Computed values

We ran PBE on orthorhombic ZrMo3Fe3Ge6 (space group Cmm2) (applied [010]–[100] shear of +3.6%) (remark: not the ground state) and found that its mean density of states in a window of roughly ±0.4 eV centred on E_F is 0.636 states/eV per atom, its spin polarization ratio near the Fermi energy is -21.66 %, its maximum atom-resolved spin moment is 2.230 μ_B, its energy difference ΔE with respect to the unstrained lattice is 5.866 meV per atom and its shearing stress is 3.334 GPa.

We ran PBE on La2Ru3Fe3Si4 (space group P2/m) (-0.5% uniaxial strain along [010]) and found that its net magnetic moment μ is 0.3 μB/atom.

We ran WC on a two-dimensional crystal of InGaSe2 (with the lattice vectors of InGaS2) (remark: doubtful) and found that its VBM depth below vacuum is 5.7 eV.

We ran MACE-MPA-0 (machine-learned potential) on cubic perovskite barium germanate (at a pressure of 4 GPa) and found that its cell volume per atom is 12 Å3/atom.

We ran PBEsol on FePtNi6 (space group P4/mmm) (-1% biaxial strain in the (110) plane) and found that its unit-cell parameter a is 3.545 Å, its cell parameter along the c axis is 7.002 Å, its theoretical density is 11.38 g cm⁻³, its mean nearest-neighbour distance is 2.449 Å, its minimum distance from Ni to its nearest neighbors is 2.437 Å and its largest Ni–ligand distance in the first coordination shell is 2.546 Å.

When tetragonal Sn2GeSi (space group P-4m2) (at a pressure of 6 GPa) is calculated with LDA, the cell volume per atom is 24 Å3/atom.

We ran PBEsol on rhombohedral BaAl2ZrO6 (space group R32) (remark: doubtful) and found that its average Zr-site bond length (3 nearest neighbors) is 2.070 Å.

When orthorhombic MnFe2Pt2Co7 (space group Pmm2) (applied [100]–[010] shear of +4.5%) is calculated with PBE, the net magnetic moment μ is 1.7 μB/atom.

We ran PBEsol on wurtzite MgTe (space group P63mc) and found that its theoretical density is 3.782 g cm⁻³, its mean nearest-neighbour distance is 2.786 Å, its unit-cell parameter a is 4.559 Å, its cell parameter along the c axis is 7.411 Å and its average Mg-site bond length (4 nearest neighbors) is 2.788 Å. In experiments on it, the density is 3.86 g/cm³ (wurtzite, calculated density) and a = 4.52, c = 7.33 Å (wurtzite).

We ran PBEsol on cubic tetranickel nitride (space group P-43m) (ε_biax = +2% in the (001) plane) and found that its theoretical density is 8.003 g cm⁻³, its mean nearest-neighbour distance is 1.736 Å, its minimum distance from N to its nearest neighbors is 1.736 Å, its largest N–ligand distance in the first coordination shell is 1.736 Å and its strain component in the direction normal to (001) is -3.811 %.

When Ba2CaTeO6 (space group Fm-3m) (at 3 GPa) is calculated with MACE-MPA-0 (machine-learned potential), the cell volume per atom is 15 Å3/atom.

We ran HSE06@PBE on AgPbLaTeO6 (space group F-43m) and found that its computed bandgap is 2.6 eV.

We ran PBE on orthorhombic HfTa3O8 (space group Immm) (at a pressure of 3 GPa) and found that its unit-cell parameter a is 6.003 Å, its cell parameter along the b axis is 6.887 Å, its cell parameter along the c axis is 7.002 Å, its theoretical density is 9.744 g cm⁻³, its mean nearest-neighbour distance is 2.028 Å and its average Ta-site bond length (6 nearest neighbors) is 2.051 Å.

When monoclinic Cd4Mn2Se3Te3 (space group Pm) is calculated with RPBE (remark: doubtful: the gap is so narrow that the bands may be inverted), the direction-averaged hole mass m_h (harmonic mean) is 0.141 m0.

We ran rev-vdW-DF2 on CdPTe3 (space group R-3) (+1.8% shear strain between [1-100] and [11-20]) and found that its mean nearest-neighbour distance is 2.542 Å, its minimum distance from Te to its nearest neighbors is 2.480 Å and its largest Te–ligand distance in the first coordination shell is 2.488 Å.

We ran LDA on rhombohedral BiSb7 (space group R3m) and found that its lowest ω_opt(Γ) (< 0 if imaginary) is 37.71 cm^-1.

We ran HSE06@PBE on Cd6S5Se (space group Cm) (+1% biaxial strain in the (001) plane) and found that its computed bandgap is 1.9 eV.

When orthorhombic Ti2TaPd3Ge3 (space group Amm2) (ε_biax = +1.5% in the (100) plane) is calculated with r2SCAN, the cell volume per atom is 16 Å3/atom.

We ran GW (G₀W₀@PBE) on orthorhombic GaAlAsP (space group Pmm2) (remark: doubtful: the result may have an error that comes from the set-up or the analysis) and found that its computed E_g^dir is 2.057 eV.

When LiPdGa2 (space group Fm-3m) is calculated with PBEsol, the cell volume per atom is 14 Å3/atom. Experiment gives LiPdGa2 (Fm-3m) a volume of 13.87 Å³/atom (diffraction).

We ran r2SCAN on a sheet of HfS2 (+1.5% biaxial strain in its plane) (remark: without LO-TO splitting) and found that its highest optical phonon frequency at Γ is 320 cm^-1.

When a two-dimensional crystal of zirconium diselenide (uniaxial strain ε_xx = -2.4%, x ∥ shortest lattice vector) is calculated with PBE (remark: without LO-TO splitting), the highest optical phonon frequency at Γ is 255 cm^-1.

We ran r2SCAN on δ-titanium hydride (uniaxial strain ∥ [111]: +2.4%) (remark: without LO-TO splitting) and found that its highest optical phonon frequency at Γ is 1364 cm^-1.

We ran PBE on GeZr2O6 (space group C222) and found that its computed bandgap is 4.5 eV.